First-principles data

We ran r²SCAN+rVV10 on Mo_Si in Co₃Si (space group P6₃/mmc) (1 in 6) (remark: doubtful: a missing or small moment may come from starting with too little spin, or none) and found that its N(E) within ~0.4 eV of E_F is 1.053 states/eV per atom.

As measured, SrPo (Fm-3m) has a volume of 39.23 Å³/atom (diffraction). We ran r²SCAN on rock-salt SrPo and found that its volume per atom is 40.3 Å³ per atom.

We ran PET-OMat-S (machine-learned potential) on Zn_Au (10-fold site) in MgAu₅As (space group P4/mmm) (1 in 20) and found that its substitutional energy is -0.10 eV.

When Nb_Zr in Ba₂ZrRhO₆ (space group Fm3̄m) (1 in 4) is calculated with HSE06, the net spin magnetization integrated over the cell is 2.997 μB and the largest single-site spin moment (m_max) is 0.601 μB.

We ran PBEsol on Fe6CoPt2Ni (space group P4mm) (remark: without LO-TO splitting) and found that its maximum zone-center phonon frequency (no LO-TO splitting) is 306 cm-1.

We ran PBEsol on Rb₂WF₄Cl₂ (space group C2/m) and found that its volume per atom is 21.3 Å³ per atom.

We ran N12-SX on the (010) surface of Cs2SnZn2Te4 (space group C2/m) (6.7 Å film) and found that its valence band maximum below the vacuum level is 3.10 eV.

When Ruddlesden-Popper Ba₂ZrO₄ (space group I4/mmm) is calculated with WC, the theoretical band gap E_g is 3.00 eV.

We ran PBEsol on the (101) facet of Ta₅Cu₄Ge₄ (space group I4/m) (6.9 Å film) and found that its theoretical band gap E_g is 0.00 eV.

When Mo_Fe in Fe₂CoPtNi₈ (space group P2/m) (1 in 4) is calculated with HSE06, the N(E) within ~0.4 eV of E_F is 0.392 states/eV per atom, the DOS spin polarization near E_F is -14.06 %, the net spin magnetization integrated over the cell is 28.2 μB and the largest single-site spin moment (m_max) is 3.441 μB.

We ran WC on a (001) thin film of Ag₂Cu₃Al (about 13 Å thick (on the ordered crystal's own axes)) and found that its electron work function is 4.82 eV.

We ran r²SCAN on CrCo₅ (space group Pm) (remark: doubtful) and found that its magnetization M is 0.95 μB per atom.

When neutral In_Zn in ZnInNO (space group Pca2₁) (32-atom cell, from the pure elements) is calculated with LDA (remark: doubtful: it includes the strain energy of another functional's geometry), the energy of formation is 0.54 eV.

When a neutral As vacancy in BaCa2As2O8 (space group R-3) (26-atom cell) is calculated with r²SCAN, the net spin magnetization integrated over the cell is 1.001 μB.

When In₅Ga₃P₄As₄ (space group Cm) is calculated with HSE06, the effective mass of electrons is 0.07 m₀.

When neutral Vac_Ca (4-fold site) in Ca₃Pd₂ (space group R3̄) (30-atom cell, Ca-rich) is calculated with PBEsol, the energy of formation is 2.35 eV.